Computed values

GGA-PBEsol gives Cu2Gd2S5 [P42/m] a bulk modulus B of 79 GPa. GGA-PBEsol predicts that NiPtCo3Fe5 [P4mm] has a unit-cell edge length a of 2.687 angstrom, a c of 15.85 angstrom, a crystal density of 10.30 g cm⁻³, a mean nearest-neighbour distance of 2.442 angstrom, a minimum distance from Pt to its nearest neighbors of 2.659 angstrom and a maximum distance from Pt to its first-shell neighbors of 2.687 angstrom. r²SCAN predicts that AuSc3O6 [P-1] has a harmonic average of the effective mass of holes over crystal directions of 1.742 m₀. r2SCAN+D4 predicts that SiI4 [I-43m] has an atomic volume of 50 Å3/atom. Measurements on SiI4 (Pa-3) find a volume of 42.98 Å³/atom (diffraction). r²SCAN predicts that Au6PdMg [I4/mmm] ((001) plane strained biaxially by -0.8%) (remark: doubtful) has an E_strain of 0.795 meV atom⁻¹. OFR2 gives ordered Ga0.5Al1.5NP [P3m1] ((11-20) plane strained biaxially by -1.5%) an atomic volume of 15 Å3/atom. RPA@r2SCAN gives HMgOF [Pmn21] a formation energy per atom of -2.6 eV/atom. TM predicts that Cu2Ru3Ba [P6/mmm] has an atomic volume of 17 Å3/atom. HSE06+D3(BJ) predicts that C10H16N4O4 [P21/c] (at 2 GPa) has a computed Eg of 4.8 eV. r2SCAN-L gives Mo5Nb2 [C2/m] (remark: doubtful: it includes the strain energy of another functional's geometry) a formation energy per atom of -0.1 eV/atom. PET-OMAD-S+D3(BJ) (machine-learned potential) gives C12H24As2Te2 [P-1] a G_Hill of 6.85 GPa, a Hill Young's modulus EH of 17.02 GPa and a Poisson's ratio (Voigt–Reuss–Hill average) of 0.242. GGA-PBEsol gives PtRu7 [Fmm2] a DOS near EF (about ±0.2 eV) of 0.854 states/eV per atom. r²SCAN gives PbGa4Zn3Sr2 [P-4m2] (uniaxially strained by +0.8% along [110]) a strain averaged over the two transverse directions of -0.175 %. Stillinger-Weber (force field) predicts that Zn4S2SeTe [Pm] has a lowest ω_opt(Γ) (< 0 if imaginary) of 80.76 cm-1. r2SCAN+D4 gives UK2O4 [Cmmm] an ε∞ (isotropic average) of 2.785 and a direction-averaged n(0) of 1.669. optB88-vdW gives NiGe2 [Cmce] ((010)-plane biaxial strain: +2%, cell clamped out of plane) a DOS near EF (about ±0.4 eV) of 0.387 states/eV per atom.